Computed values

According to PBE, VFe₃ in Fm-3m has a maximum magnetic moment on an individual atom of 2.46 μ_B, a Js of 1.23 T, a modulus of the electron spin polarization P(EF) of 6 % and an energy by which FM order is favored over the best competing order of 99 meV per magnetic atom.

At the r2SCAN+U level, NaNi₂O₄ in P2₁/m (remark: the magnetic order is undecided) shows a maximum magnetic moment on an individual atom of 0.94 μ_B, a Js of 0.15 T and an energy by which FM order is favored over the best competing order of 0.0 meV per magnetic atom.

According to PBEsol+DMFT at 600 K with a fixed double counting, paramagnetic, Ti₃Fe₂H₂ in I4/mmm (double counting: fixed, kelvin: 600) has a gap in the paramagnetic DMFT spectral function of 0.0 eV, a DMFT quasiparticle mass enhancement m*/mb of 1.2, a γ_DMFT per f.u. of 3.4 mJ/(mol K²), a maximum persistent local moment μ_loc (one Cartesian component, paramagnetic DMFT) of 0.0 μ_B and a largest single-axis instantaneous local moment from dynamical mean-field theory of 1.69 μ_B.

According to r2SCAN, CoRuBe₆ in P4/mmm has a volume per atom of 8.8 A^3/atom.

According to r2SCAN, the (170) surface plane of WMoB in Cmcm has a surface energy σ of 3.29 J/m².

At the r2SCAN+rVV10 level, Na₂EuS₂ in P-3m1 shows a heat of formation of -1.71 eV atom⁻¹.

According to PBEsol, VBrCl in P3m1 has an energy width W of the d bands nearest the Fermi level of 1.25 eV, a dominant hopping parameter t for the frontier d bands of 0.222 eV, a dimensionality of the network of ions linked by large transfer integrals of 2 and a spread in frontier d-orbital energies εd of 0.08 eV.

According to r2SCAN+rVV10, K₂Cu₂Te₅ in Cmcm has a magnetic moment per atom of 0.00 μB/atom.

According to HSE06, PbLu₂Te₄ in C2/m has a calculated band-gap energy of 1.98 eV.

According to r2SCAN+U, MnCrAsO₆ in P-42₁m has an energy by which FM order is favored over the best competing order of -25 meV per magnetic atom.

According to r2SCAN, Ca₂MnFeO₅ in Pmc2₁ has a magnetic moment per atom of 0.00 μB/atom.

At the r2SCAN level, rubidium niobate in Cmcm shows a volume per atom of 21.7 A^3/atom. Measurements on RbNbO3 (P-1) find a volume of 17.24 Å³/atom (diffraction).